At the r²SCAN shifted to the HSE06 gap level, Ba<sub>2</sub>Sr<sub>5</sub>B<sub>4</sub>S<sub>13</sub> (space group No. 15) shows a static index of refraction (electronic only) of 2.14, an ε<sub>∞</sub> of 4.57, a n at 589 nm of 2.22, a birefringence Δn at long wavelengths of 0.060, a double refraction for 589 nm light of 0.065 and a V<sub>d</sub> of 18.

According to r²SCAN shifted to the HSE06 gap, RbInH<sub>2</sub> (space group No. 62) has a static index of refraction (electronic only) of 2.33, an ε<sub>∞</sub> of 5.41, a birefringence Δn at long wavelengths of 0.859, a double refraction for 589 nm light of 4.372, an optical absorption edge at 1 μm⁻¹ (direct transitions only) of 2.01 eV and a computed absorption onset energy minus bandgap of 0.01 eV.

According to r²SCAN shifted to the HSE06 gap, Y<sub>2</sub>NpO<sub>6</sub> (space group No. 136) has a static index of refraction (electronic only) of 2.03, an ε<sub>∞</sub> of 4.13, a n at 589 nm of 2.08, a birefringence Δn at long wavelengths of 0.103, a double refraction for 589 nm light of 0.108 and a V<sub>d</sub> of 27.

According to r²SCAN+rVV10 shifted to the HSE06 gap, C<sub>12</sub>H<sub>10</sub>I<sub>3</sub>N<sub>2</sub>Sb (space group No. 2) has a static index of refraction (electronic only) of 2.13, an ε<sub>∞</sub> of 4.52, a n at 589 nm of 2.33, a birefringence Δn at long wavelengths of 0.205, a double refraction for 589 nm light of 0.245 and an optical absorption edge at 1 μm⁻¹ (direct transitions only) of 2.35 eV.

At the r²SCAN+rVV10 shifted to the HSE06 gap level, C<sub>3</sub>H<sub>6</sub>N<sub>2</sub>O (space group No. 88) shows a static index of refraction (electronic only) of 1.64, an ε<sub>∞</sub> of 2.70, a n at 589 nm of 1.66, a birefringence Δn at long wavelengths of 0.126, a double refraction for 589 nm light of 0.132 and a V<sub>d</sub> of 57.

According to r²SCAN shifted to the HSE06 gap, baria (space group No. 194) has a static index of refraction (electronic only) of 1.95, an ε<sub>∞</sub> of 3.80, a n at 589 nm of 2.00, a birefringence Δn at long wavelengths of 0.004, a double refraction for 589 nm light of 0.009 and a V<sub>d</sub> of 26. Measurements on BaO (Fm-3m) find a refractive index of 1.98 (at 589 nm, made by fusion) and an electronic permittivity of 4 (298 K).

According to r²SCAN+rVV10 shifted to the HSE06 gap, Tl₂PdI₂Cl₄ (space group C2/m, monoclinic) has a static index of refraction (electronic only) of 3.11, an ε<sub>∞</sub> of 9.67, a n at 589 nm of 2.34, a birefringence Δn at long wavelengths of 1.938, a double refraction for 589 nm light of 0.889 and an optical absorption edge at 1 μm⁻¹ (direct transitions only) of 1.18 eV.

According to r²SCAN+U+rVV10 shifted to the HSE06 gap, TlYFeCl6 (space group C2) has a static index of refraction (electronic only) of 1.81, an ε<sub>∞</sub> of 3.27, a n at 589 nm of 1.85, a birefringence Δn at long wavelengths of 0.010, a double refraction for 589 nm light of 0.012 and a V<sub>d</sub> of 29.

At the r²SCAN+rVV10 shifted to the HSE06 gap level, C<sub>12</sub>H<sub>12</sub>Br<sub>2</sub>N<sub>4</sub>O<sub>3</sub> (space group No. 4) shows a static index of refraction (electronic only) of 1.75, an ε<sub>∞</sub> of 3.06, a n at 589 nm of 1.78, a birefringence Δn at long wavelengths of 0.141, a double refraction for 589 nm light of 0.167 and a V<sub>d</sub> of 27.

At the r²SCAN shifted to the HSE06 gap level, Ca<sub>2</sub>MoO<sub>5</sub> (space group No. 5) shows a static index of refraction (electronic only) of 1.96, an ε<sub>∞</sub> of 3.84, a n at 589 nm of 2.01, a birefringence Δn at long wavelengths of 0.141, a double refraction for 589 nm light of 0.164 and a V<sub>d</sub> of 24.

At the r²SCAN+rVV10 shifted to the HSE06 gap level, Nb<sub>3</sub>SI<sub>3</sub>Br<sub>3</sub>Cl (space group No. 156) shows a static index of refraction (electronic only) of 2.80, an ε<sub>∞</sub> of 7.84, a n at 589 nm of 2.78, a birefringence Δn at long wavelengths of 0.490, a double refraction for 589 nm light of 0.409 and an optical absorption edge at 1 μm⁻¹ (direct transitions only) of 1.51 eV.

According to r²SCAN shifted to the HSE06 gap, Na<sub>2</sub>Ba<sub>4</sub>Ru<sub>2</sub>O<sub>11</sub> (space group No. 38) has a static index of refraction (electronic only) of 2.28, an ε<sub>∞</sub> of 5.21, a n at 589 nm of 2.43, a birefringence Δn at long wavelengths of 0.128, a double refraction for 589 nm light of 0.174 and an optical absorption edge at 1 μm⁻¹ (direct transitions only) of 1.35 eV.

At the r²SCAN shifted to the HSE06 gap level, Lu(CO3)(OH) (space group P212121) shows a static index of refraction (electronic only) of 1.75, an ε<sub>∞</sub> of 3.06, a n at 589 nm of 1.77, a birefringence Δn at long wavelengths of 0.059, a double refraction for 589 nm light of 0.062 and a V<sub>d</sub> of 66.

At the r²SCAN+U shifted to the HSE06 gap level, Na<sub>2</sub>VOF<sub>4</sub> (space group No. 15) shows a static index of refraction (electronic only) of 1.51, an ε<sub>∞</sub> of 2.29, a n at 589 nm of 1.53, a birefringence Δn at long wavelengths of 0.178, a double refraction for 589 nm light of 0.191 and a V<sub>d</sub> of 50.

According to r²SCAN+rVV10 shifted to the HSE06 gap, Tl<sub>2</sub>SbOF<sub>5</sub> (space group No. 107) has a static index of refraction (electronic only) of 1.77, an ε<sub>∞</sub> of 3.14, a n at 589 nm of 1.81, a birefringence Δn at long wavelengths of 0.027, a double refraction for 589 nm light of 0.037 and a V<sub>d</sub> of 28.

According to r²SCAN+rVV10 shifted to the HSE06 gap, MnSn2Te3 (space group Pnma) has a static index of refraction (electronic only) of 3.82, an ε<sub>∞</sub> of 14.6, a n at 589 nm of 5.08, a birefringence Δn at long wavelengths of 0.421, a double refraction for 589 nm light of 1.249 and an optical absorption edge at 1 μm⁻¹ (direct transitions only) of 1.15 eV.

According to r²SCAN shifted to the HSE06 gap, Ca<sub>4</sub>Nb<sub>2</sub>O<sub>9</sub> (space group No. 14) has a static index of refraction (electronic only) of 2.03, an ε<sub>∞</sub> of 4.12, a n at 589 nm of 2.08, a birefringence Δn at long wavelengths of 0.045, a double refraction for 589 nm light of 0.049 and a V<sub>d</sub> of 30.

According to r²SCAN shifted to the HSE06 gap, InAlS<sub>3</sub> (space group No. 169) has a static index of refraction (electronic only) of 2.26, an ε<sub>∞</sub> of 5.13, a n at 589 nm of 2.37, a birefringence Δn at long wavelengths of 0.012, a double refraction for 589 nm light of 0.011 and a V<sub>d</sub> of 16.

At the r²SCAN+rVV10 shifted to the HSE06 gap level, PbTcO<sub>4</sub>Br (space group No. 12) shows a static index of refraction (electronic only) of 2.17, an ε<sub>∞</sub> of 4.72, a n at 589 nm of 2.31, a birefringence Δn at long wavelengths of 0.180, a double refraction for 589 nm light of 0.219 and a V<sub>d</sub> of 9.3.

According to r²SCAN+rVV10 shifted to the HSE06 gap, C12H10Dy2O16 (space group P-1) has a static index of refraction (electronic only) of 1.73, an ε<sub>∞</sub> of 2.99, a n at 589 nm of 1.76, a birefringence Δn at long wavelengths of 0.193, a double refraction for 589 nm light of 0.219 and a V<sub>d</sub> of 30.

According to r²SCAN+rVV10 shifted to the HSE06 gap, C<sub>25</sub>H<sub>28</sub>O<sub>4</sub> (space group No. 1) has a static index of refraction (electronic only) of 1.71, an ε<sub>∞</sub> of 2.94, a n at 589 nm of 1.75, a birefringence Δn at long wavelengths of 0.253, a double refraction for 589 nm light of 0.298 and a V<sub>d</sub> of 27.

At the r²SCAN+U+rVV10 shifted to the HSE06 gap level, pyrochroite manganese dihydroxide (space group No. 164) shows a static index of refraction (electronic only) of 1.72, an ε<sub>∞</sub> of 2.94, a n at 589 nm of 1.74, a birefringence Δn at long wavelengths of 0.026, a double refraction for 589 nm light of 0.037 and a V<sub>d</sub> of 39. Measurements on it find a refractive index of 1.723 (pyrochroite, at 589 nm) and a size of the birefringence of 0.04 (at 589 nm, optically negative).

According to r²SCAN+U+rVV10 shifted to the HSE06 gap, molybdenum(III) bromide (space group No. 193) has a static index of refraction (electronic only) of 2.18, an ε<sub>∞</sub> of 4.74, a n at 589 nm of 2.30, a birefringence Δn at long wavelengths of 0.174, a double refraction for 589 nm light of 0.221 and a V<sub>d</sub> of 11.

At the r²SCAN shifted to the HSE06 gap level, CsAgInF6 (space group Imma) shows a static index of refraction (electronic only) of 1.61, an ε<sub>∞</sub> of 2.58, a n at 589 nm of 1.70, a birefringence Δn at long wavelengths of 0.281, a double refraction for 589 nm light of 0.466 and an optical absorption edge at 1 μm⁻¹ (direct transitions only) of 2.74 eV.